IrNi5Cu2Al8 (Cmmm), uniaxially strained by +2.4% along [100]; PET-OMat-S (machine-learned potential); V/N 12.6 Å3/atom
LuSi2NbO8 (I-4m2); DFT-PBE; θD from the mean sound velocity 610.6 K
B3 ZnO; LDA+U; V/N 10.7 Å3/atom [expt.: ZnO (P63mc): volume = 11.80 Å³/atom (diffraction)]
Ru4CoNiAl6 (Cmmm); optB86b-vdW; largest local magnetic moment (spin contribution) 0.356 Bohr magnetons